Simulation summary

HfSe₂ [R3̄m], 2D form, 4 layers
functional: LDA (VWN)
calculated band gap: 0.32 eV
experiment: bulk HfSe2 (P-3m1): band gap = 1.0 eV (295 K, scanning tunnelling spectroscopy)

FrOsF₆ [R3̄], (112̄0) facet, 8.1 Å film
functional: HSE06 hybrid DFT
calculated band gap: 3.71 eV